Crystal  Symmetry  System  Method  Remark  Result  lab value
NbPt3  Pm-3m  +0.75% uniaxial strain along [001]  LDA  -  DOS within ~0.2 eV of EF 1.372 states/eV per atom; mean Fermi velocity ⟨vF⟩ 2.494 10⁵ m/s  -
In2PSb  P-4m2  -  r²SCAN  -  a-axis lattice constant 5.477 Å; c 3.243 Å; volumetric mass density 6.527 g cm⁻³; average nearest-neighbor distance 2.825 Å; shortest In nearest-neighbour distance 2.769 Å; distance from In to its farthest first-shell neighbor 3.411 Å  -
BaAuZn2Ga  I4mm  -  MGGAC  -  DOS within ~0.2 eV of EF 0.490 states/eV per atom  -
Mg2HfZrN4  P2/m  -1% biaxial strain in the (001) plane  r2SCANh  -  calculated band-gap energy 2.07 eV  -
C50H56F4N4O2  P-1  -  PBE0  -  calculated minimum direct energy gap 1.256 eV  -
ZrAgSn  P-62m  on the lattice of ZrAgAl  r²SCAN  -  DOS within ~0.2 eV of EF 0.697 states/eV per atom; VRH shear modulus G 38.33 GPa; aggregate Young's modulus Y (VRH) 107.5 GPa; c11 236.0 GPa; c12 181.9 GPa; c13 161.6 GPa  -
BeHgGe2As4  Ama2  -  r²SCAN  -  E_form -0.08 eV atom⁻¹  -
CrAg7  I4/mmm  -  PBEsol+DMFT  not the ground state  maximum dynamically screened moment of a d shell in the paramagnetic state 4.586 Bohr magnetons; largest instantaneous d-electron local moment 4.634 Bohr magnetons  -
HfPtGe  P63mc  -  GGA-PBEsol  -  polycrystalline shear wave velocity 2.137 km s⁻¹; elastic Debye temperature θD 275.8 K  -
ZrPtPb  F-43m  -  LDA  without LO-TO splitting  top zone-centre optical mode 180 cm^-1  -
Zr2Si3Ge  Amm2  -  GGA-PBEsol  -  cell volume per atom 16.7 A^3/atom  -
C14H8N2Se3  Pca21  -  r2SCAN+D3(BJ)  doubtful: the cell isn't fully relaxed  cell volume per atom 12.0 A^3/atom  volume 12.67 Å³/atom (296 K, diffraction)
Hf3Zr3N2  R32  at 3 GPa  r²SCAN  -  DOS within ~0.2 eV of EF 0.698 states/eV per atom  -
beta-Nb2C  -  -3% uniaxial strain along [11-20]  r²SCAN  -  cell volume per atom 13.9 A^3/atom  -
SrCu2Ga2  P4/nmm  -  HSE06  -  calculated band-gap energy 0.00 eV  -
MnSO4  C2/c  -  GGA-PBEsol  not the ground state  volumetric mass density 3.117 g cm⁻³; average nearest-neighbor distance 1.587 Å; a-axis lattice constant 7.955 Å; b-axis length 5.437 Å; c 7.501 Å; β angle of the conventional unit cell 97.30 deg  MnSO4 (α, Cmcm): density 3.47 g/cm³ (X-ray density, from lattice constants)